DFT results

TM gives NbTi₂Ru (P4/mmm) an E_form of -0.4 eV atom⁻¹.
DFT-PBEsol predicts that Au2SiSe3 (Imm2) has an E_form of 0.0 eV atom⁻¹.
r2SCAN+rVV10 predicts that VRh (P4/mmm) has an E_form of -0.4 eV atom⁻¹.
PET-OMat-S (machine-learned potential) predicts that Heusler TiPd₂Sn has an E_form of -0.6 eV atom⁻¹.
mBEEF predicts that Gd₄O₄SeS (C2/m) has an E_form of -3.3 eV atom⁻¹.
DFT-r2SCAN gives Mn3ZnS2Te2 (R3m) (remark: not the ground state) an E_form of -0.8 eV atom⁻¹.
optPBE-vdW gives L12 NbRh₃ an E_form of -0.5 eV atom⁻¹.
r2SCAN+rVV10+SOC predicts that PbGe₃ (I-42d) has an E_form of 0.2 eV atom⁻¹.
PET-OMAD-S (machine-learned potential) gives HfGe (Cmcm) an E_form of -0.7 eV atom⁻¹.
SOGGA11 predicts that ordered Sn₀.₄Si₀.₂Ge₀.₄ (Imm2) has an E_form of 0.1 eV atom⁻¹.
PET-MAD-S 1.6 (machine-learned potential) gives ordered MgSe₀.₂₅Te₀.₇₅ (P-4m2) an E_form of -1.2 eV atom⁻¹.
r2SCAN+D3(BJ) predicts that Ga3Al3P2Bi4 (P3m1) (remark: doubtful: it includes the strain energy of another functional's geometry) has an E_form of -0.1 eV atom⁻¹.
DFT (LDA) gives CaYPd₄In₂ (P-6m2) (remark: doubtful: it includes the strain energy of another functional's geometry) an E_form of -0.8 eV atom⁻¹.
DFT-PBEsol gives Ru₄HfSi₃ (Im-3m) an E_form of -0.7 eV atom⁻¹.
DFT-r2SCAN predicts that PtSi (P4/nmm) has an E_form of -0.6 eV atom⁻¹. When PtSi (Pnma) is measured, the formation enthalpy is -120 kJ/mol (298.15 K).
RPA@r2SCAN gives BAs (P6₃/mmc) an E_form of 1.0 eV atom⁻¹.